DFT results

auricupride (Cu3Au) | vdW-DF2 | compression modulus 97 GPa [experiment: bulk modulus = 152 GPa]
magnetite (iron(II,III) oxide) | HSEsol | magnetization M 0.6 μ_B/atom [experiment: saturation moment per atom = 0.586 μB (approximate)]
pyrochlore ytterbium titanate | revPBE+D3 | spin contribution to the Yb magnetic moment 0.78 Bohr magnetons [experiment: ordered moment = 0.87 μB (for Yb, neutron powder diffraction)]
CdCl2-type NiI2 [R-3m], on the r2SCAN+U+rVV10 structure | r²SCAN+U+rVV10 with independent particles and G0W0's gap, where absorption reaches 1 per μm (remark: by direct transitions alone, 0.39 eV above the indirect gap) | theoretical optical bandgap 2.56 eV [experiment: optical gap = 1.58 eV (assuming an indirect gap, at 7 K, from a Tauc plot of photocurrent, on a thick exfoliated flake)]
fluorite-type lanthanum dihydride [#225] | r²SCAN+rVV10 | magnetization M 0.0 μ_B/atom
Cr7C3 [Pnma] | r²SCAN+D3 | lattice parameter a 4.467 angstrom | lattice constant b 6.906 angstrom | unit-cell parameter c 11.905 angstrom [experiment: a = 4.526, b = 7.01, c = 12.142 Å (diffraction, on the paper's own axes)]
tetragonal silver gallium sulfide | DFT (PBE) | theoretical E_gap 0.9 eV [experiment: band gap = 2.56 eV]
monoclinic Ba2B6O9(OH)4 [#4] | PBE0 | theoretical Eg (direct) 7.92 eV
orthorhombic CoGa2O4 (cobalt gallate) [#74], geometry: r2SCAN+U | LC-ωPBE | theoretical E_gap 8.1 eV [experiment: CoGa2O4 (spinel, Fd-3m): optical gap = 3.55 eV (single crystal, pseudo-direct, optical absorption)]
ceria (CeO2) [Fm-3m] | DFT-LDA | compression modulus 206 GPa [experiment: bulk modulus = 202 GPa (cubic fluorite, high-pressure powder XRD)]
Ni3Sn-type Sc3In | BEEF-vdW | volume per atom 23 Å³/atom [experiment: volume = 23.13 Å³/atom (diffraction)]
TiMn2 [P63/mmc] | optB88-vdW | volume per atom 12 Å³/atom [experiment: volume = 13.27 Å³/atom (diffraction)]
Be2(BO3)(OH) [Pbca] | revPBE+D3 | enthalpy of formation -2.2 eV per atom
tetragonal HgIn2Te4 [#121] | r2SCAN meta-GGA | volume per atom 36 Å³/atom [experiment: HgIn2Te4 (I-4): volume = 33.81 Å³/atom (diffraction)]
cubic ZnCr2O4 (zinc chromite) [#227] | r²SCAN+D4 | theoretical Eg (direct) 2.65 eV
cubic Nb3Ir [#223] | vdW-DF3-opt2 | enthalpy of formation -0.4 eV per atom
trigonal PtSe2 (platinum diselenide) [#164] | PBE+D3 | volume per atom 20 Å³/atom [experiment: volume = 20.18 Å³/atom (diffraction)]
NaSb [P21/c], on the r2SCAN+rVV10 structure | HISS | theoretical E_gap 1.1 eV [experiment: band gap = 0.8 eV (monoclinic, approximate)]
vacancy-ordered double perovskite cesium tellurium bromide | DFT (PBEsol) | volume per atom 36 Å³/atom [experiment: volume = 35.85 Å³/atom (diffraction)]
olivine lithium iron phosphate | BLYP | high-frequency relative permittivity 3.72
CeSi [Pnma] | DFT (PBE) | lattice parameter a 8.182 angstrom | lattice constant b 3.893 angstrom | unit-cell parameter c 5.858 angstrom [experiment: a = 8.301, b = 3.966, c = 5.965 Å (295 K, neutron powder diffraction, on the paper's own axes)]
diamond cubic Si [Fd-3m] | OFR2 (remark: the same as without the splitting, since it has no polar mode) | highest Γ phonon frequency (with NAC) 514 cm-1 [experiment: zone-centre LO phonon = 520.7 cm⁻¹ (diamond, 298 K, unstrained, Raman)]
orthorhombic Fe2TiO4 (iron orthotitanate) [#74] | optB88-vdW | volume per atom 11 Å³/atom [experiment: Fe2TiO4 (Fd-3m): volume = 11.14 Å³/atom (diffraction)]
CdCl2-type CoCl2 [R-3m] | r²SCAN+D3 (remark: D3 may have made this false) | spin contribution to the Co magnetic moment 2.60 Bohr magnetons [experiment: ordered moment = 3.1 μB (rhombohedral, for Co, neutron diffraction)]